Simulation summary

Crystal	Space group	System	Functional	Remark	Calculated band gap [eV]	lab value
ScCuS2	P3m1, no. 156	-	DFT-PBE	-	0.81	band gap 1.8 eV (optical absorption)
InGaAsSb	P3m1	+1.6% biaxial strain in the (10-10) plane, other dimensions held	RPBE	-	0.00	-
CuAu-ordered Al0.5Ga0.5As	P-4m2, no. 115	-	DFT-PBE	-	0.85	-
stage-1 RbC8	-	under 4 GPa pressure	DFT-r2SCAN	-	0.00	RbC8 (Fddd) at ambient pressure: band gap 0 eV (a metal, no gap)
KCrF3	Pm-3m	-	DFT-r2SCAN	-	0.00	-
MgLa2Ge2	P4/mbm, no. 127	-	DFT (LDA)	-	0.00	-
wurtzite CdSe	P63mc, no. 186	-	AM05	-	0.72	band gap 1.75 eV (hexagonal)
ZrSn3S3Se5	Pm, no. 6	-	DFT-HSE06	doubtful: the step to a band edge, which was taken from another method's bands, may not hold here	0.23	-
ordered In0.6Ga0.4P0.6As0.4	Imm2, no. 44	-1.5% (010) biaxial strain	DFT-HSE06	-	1.43	-
NaInTe2	I4/mcm, no. 140	-	RPBE+D3	-	0.77	-
hcp Ru	P63/mmc	-2.4% biaxial strain in the (11-20) plane	DFT (LDA)	-	0.00	unstrained Ru (hexagonal, P63/mmc): band gap 0 eV (a metal, no gap)
Cu2ZnSnS3Se	P1, no. 1	P1 chemical order, 50% hetero-pairs	PBE+D3(BJ)	doubtful: the gap is so narrow that the bands may be crossed or inverted	0.11	-
AuCl	P63mc, no. 186	-	r²SCAN+D4	-	0.32	-
W2MoSe6	-	2D sheet, at the lattice parameters of W2MoS6	HSE06@PBE	-	1.95	-
Pb2Si3CGe4	R3m, no. 160	at the lattice parameters of Sn2Si3CGe4	DFT-PBE	-	0.00	-
ZrS2	P-3m1	-	TASK	-	1.37	band gap 1.68 eV (1T)